Simulation summary

crystal & space group & system & functional & remark & highest zone-center phonon [cm-1] & experiment \\
\hline
FrKBr2 & R-3m & - & r²SCAN & without LO-TO splitting & 115 & - \\
monoclinic BaHfAs2O8 & C2/m, monoclinic & - & MACE-MPA-0 (machine-learned potential) & without LO-TO splitting & 904 & - \\
GaCu3 & Pm-3m & - & r²SCAN & without LO-TO splitting & 232 & - \\
Rh2CdLi3 & Cmmm & - & PBEsol & without LO-TO splitting & 444 & - \\
InGa3P3Sb & P3m1 & - & LDA & without LO-TO splitting & 369 & - \\
Cu2CdHfSe2Te2 & Fmm2 & -0.5% biaxial strain in the (001) plane & PBEsol & without LO-TO splitting & 229 & - \\
tetragonal BeGaAlSe4 & I-4, tetragonal & - & PET-OMAD-S (machine-learned potential) & without LO-TO splitting & 487 & - \\
cubic Rb2TlRhF6 & Fm-3m, cubic & - & r²SCAN & without LO-TO splitting & 524 & - \\
trigonal Lu2O2Te & P-3m1, trigonal & ε_biax = +1% in the (10-10) plane, all other strains zero & r²SCAN & without LO-TO splitting & 471 & - \\
tetragonal Ba2RuRhGe2 & P-4m2, tetragonal & -1% [100] uniaxial strain & HSE06 & without LO-TO splitting & 276 & - \\
orthorhombic CdMgSTe & Pmm2, orthorhombic & -0.75% equibiaxial strain in (100) & r²SCAN & without LO-TO splitting & 324 & - \\
Ti4AuAsC2 & P-6m2 & - & PBEsol & without LO-TO splitting & 622 & - \\
cubic CrGe4 & Im-3m, cubic & - & HSE06 & without LO-TO splitting & 329 & - \\
ceria (CeO2) & Fm-3m & +0.8% uniaxial strain along [110] & PBEsol & without LO-TO splitting & 436 & unstrained CeO2 (fluorite, Fm-3m): highest zone-centre phonon = 465 cm⁻¹ \\
monoclinic Sn3Pb3S2Se4 & C2, monoclinic & - & N12 & without LO-TO splitting & 190 & - \\
cubic NaCdIrH6 & F-43m, cubic & at 5 gigapascals & r²SCAN & without LO-TO splitting & 2173 & - \\